When Ba2YNbO6 [Fm-3m] is calculated with TPSS (remark: doubtful), the electron effective mass is 0.68 m_e.

We ran r2SCAN on Pt₂SrAs [No. 122] and found that its density of states within about 0.2 eV of the Fermi level is 0.271 states/eV per atom.

We ran GLLB-SC on V₂TiSrO₈ [No. 164] (ε_biax = +3.6% in the (11-20) plane) and found that its calculated smallest direct gap is 4.114 eV.

When CuAg₇ [No. 123] (ε_biax = -1% in the (110) plane) is calculated with r2SCAN, the density of states within about 0.2 eV of the Fermi level is 0.263 states/eV per atom, the energy relative to the unstrained cell is 1.275 meV/atom and the mean in-plane stress, positive in tension is -1.300 GPa.

We ran rVV10 on W₃NbSe₇Te [No. 156] and found that its volume is 22 Å³/atom.

We ran r2SCAN on BeMnSeTe [No. 156] and found that its volume is 24 Å³/atom.

When Fe₂TeS₆ [No. 136] (at p = 15 GPa) is calculated with r2SCAN, the lattice constant a is 5.217 Å, the lattice constant c is 10.69 Å, the density is 4.926 g/cm³, the mean distance to the nearest neighbour is 2.220 Å, the shortest distance from S to its first shell of neighbours is 2.188 Å and the longest distance from S to its first shell of neighbours is 2.504 Å.

We ran PBEsol on Rh₃Ta [No. 194] and found that its elastic constant C33 is 554.8 GPa, its elastic constant C44 is 129.7 GPa, its Poisson's ratio (Hill average) is 0.280, its longitudinal speed of sound in a polycrystal is 5.880 km/s, its transverse speed of sound in a polycrystal is 3.251 km/s and its elastic Debye temperature is 445.0 K.

When GaInB₅Sb₇ [No. 160] is calculated with r2SCAN, the density of states within about 0.4 eV of the Fermi level is 0.165 states/eV per atom.

When CdGeP2 [P-4m2] is calculated with PBEsol, the reflectance at 589 nm is 32.45 %, the refractive index at 589 nm is 3.500, the extinction coefficient at 589 nm is 0.691, the refractive index at 193 nm is 1.268 and the extinction coefficient at 193 nm is 2.482. Experimentally, CdGeP2 (chalcopyrite, I-42d) has a refractive index of 3.15 (at 10600 nm).

When C₅H₁₀N₂O₆ [No. 4] (at p = 2 GPa) is calculated with rVV10, the lowest optical phonon at the zone centre (negative if imaginary) is 71.36 cm⁻¹.

We ran HSE12 on MoSn3Te8 [P3m1] and found that its calculated band gap is 0.0 eV.

When ψ-In₂Au₃ is calculated with r2SCAN-L, the calculated band gap is 0.0 eV.

We ran mBEEF on Sn₄PbS₅ [No. 166] ([0001] axis strained uniaxially by +2.4%) and found that its energy relative to the unstrained cell is 2.298 meV/atom and its uniaxial stress, positive in tension is 1.212 GPa.

We ran SevenNet-l3i5 (machine-learned potential) on TaInO₄ [No. 36] and found that its volume is 14 Å³/atom. As measured, TaInO4 (P2/c) has a volume of 11.98 Å³/atom (diffraction).

We ran PET-OMat-S (machine-learned potential) on Au₄Ge [No. 121] (remark: without LO-TO splitting) and found that its highest zone-center phonon is 198 cm-1.